First-principles data

| crystal | space group | system | theory | result | measured |
|---|---|---|---|---|---|
| jamesonite (FePb4Sb6S14) | - | - | r2SCAN+rVV10 | elastic modulus C33 59.9 GPa; elastic modulus C44 23.7 GPa; elastic modulus C66 12.3 GPa | - |
| α-calcium | - | - | revPBE | elastic modulus C33 21.3 GPa; elastic modulus C44 13.9 GPa; elastic modulus C66 13.9 GPa | C44 = 16 GPa |
| silver orthoperiodate | R-3c, no. 167 | - | HSE06 hybrid DFT | volume 13.9 Å3/atom | volume = 13.63 Å³/atom (diffraction) |
| yttrium orthoaluminate perovskite | - | - | r2SCAN0 | incompressibility 222 GPa | bulk modulus = 204 GPa (room-temperature measured value quoted from Poirier) |
| KInS2 | C2/c | on the r2SCAN+rVV10 structure | an optimally tuned hybrid with spin-orbit coupling | theoretical electronic band gap 4.08 eV | - |
| KH3Se2O6 | Pbcn | - | LAK | unit-cell edge length a 16.038 Å; b 6.203 Å; lattice constant c 6.314 Å | - |
| alpha-bismuth oxide | - | - | rev-vdW-DF2 | volume 16.6 Å3/atom | volume = 16.47 Å³/atom (diffraction) |
| chalcopyrite silver gallium selenide | - | on the r2SCAN structure | HSE06 hybrid DFT | theoretical minimum direct energy gap 1.40 eV | band gap = 1.8 eV |
| BN | F-43m | - | PBE0 | theoretical electronic band gap 6.57 eV | band gap = 6.4 eV (zincblende, 300 K) |
| rocksalt lanthanum monosulfide | Fm-3m, no. 225 | - | DFT (PBE) | volume 25.4 Å3/atom | volume = 24.24 Å³/atom (diffraction) |
| praseodymium scandate | Pnma, no. 62 | - | revPBE+D3 | volume 13.1 Å3/atom | volume = 13.01 Å³/atom (298 K, diffraction) |
| hexagonal diiron phosphide | - | - | revPBE+D3 | volume 10.6 Å3/atom | volume = 10.77 Å³/atom (diffraction) |